Computed values

MgTaNi2 [P4/mmm, No. 123]
functional: LDA
volume: 14 Å^3/atom

α-YAl3
functional: PET-OMat-S (machine-learned potential)
formation energy from the elements: -0.4 eV atom⁻¹
measured: formation enthalpy -186 kJ/mol (give or take 0.019, at 298 K, by high-temperature Calvet calorimetry)

IrRu [Pmmn, No. 59]
functional: r²SCAN
electron-phonon coupling constant λ: 0.569
electronic MFP λ_e (T = 300 K): 6.085 nm

Mg2SSe [R-3m], -0.5% biaxial strain in the (0001) plane
functional: r²SCAN
E(ε) − E(0): 0.520 meV per atom
average of the two in-plane principal stresses (tension taken as positive): -0.836 GPa

InGaBi2S2 [Cm, No. 8]
functional: SevenNet-0+D3(BJ) (machine-learned potential)
volume: 26 Å^3/atom

Ti3Zr [Cmmm, No. 65], constrained to the Sc3Zr lattice
functional: HSEsol
total magnetic moment per atom: 0.8 μ_B/atom

CdHgSe2 [Cm, No. 8], (001)-plane biaxial strain: -0.75%
functional: Stillinger-Weber (force field)
E(ε) − E(0): 0.877 meV per atom
average of the two in-plane principal stresses (tension taken as positive): -0.680 GPa

SrPb3Te4 [Cmmm]
functional: PBEsol
Debye temperature from elastic wave velocities: 180.8 K

Pd5ZnSe [P4/mmm, No. 123]
functional: r²SCAN
density: 10.26 g/cm³
avg. NN distance r_NN: 2.602 Å
cell parameter a: 3.952 Å
c lattice constant: 7.010 Å
avg. NN distance at the Zn site (12 neighbors): 2.758 Å
measured: a = 3.936, c = 6.913 Å (single crystal, 100 K, single-crystal synchrotron X-ray diffraction)

AlAs [P42/mnm, No. 136]
functional: HSE06
remark: doubtful: it includes the strain energy of another functional's geometry
formation energy from the elements: -0.6 eV atom⁻¹
measured: AlAs (zincblende, F-43m): formation enthalpy -116.3 kJ/mol (300 K)

KIn2F7 [Cmmm, No. 65]
functional: r²SCAN
density: 4.450 g/cm³
avg. NN distance r_NN: 2.188 Å
cell parameter a: 6.673 Å
unit cell dimension b: 10.83 Å
c lattice constant: 4.149 Å
avg. NN distance at the In site (7 neighbors): 2.129 Å
measured: KIn2F7 (P21/m): density 4.58 g/cm³ (single crystal, measured density)

SnPbTi2O6 [I4mm]
functional: MACE-MPA-0+D3(BJ) (machine-learned potential)
volume: 14 Å^3/atom

TaV3Pt4 [I4/mmm, No. 139]
functional: PET-OMAD-S (machine-learned potential)
bulk modulus B: 247 GPa

ZnGa2Te2Se2 [C2, No. 5]
functional: HSE06
volume: 28 Å^3/atom

NbZn2Ga [P4/mmm, No. 123]
functional: SevenNet-l3i5 (machine-learned potential)
elastic tensor component C44: 50.83 GPa
Poisson's ratio (Voigt–Reuss–Hill average): 0.351
isotropic aggregate V_P: 4.768 km s⁻¹
shear sound speed (polycrystalline): 2.284 km s⁻¹
Debye temperature from elastic wave velocities: 306.8 K

Cu3AsS4 [P-43m, No. 215]
functional: r²SCAN
volume: 18 Å^3/atom
measured: Cu3AsS4 (Pmn21): volume 18.27 Å³/atom (diffraction)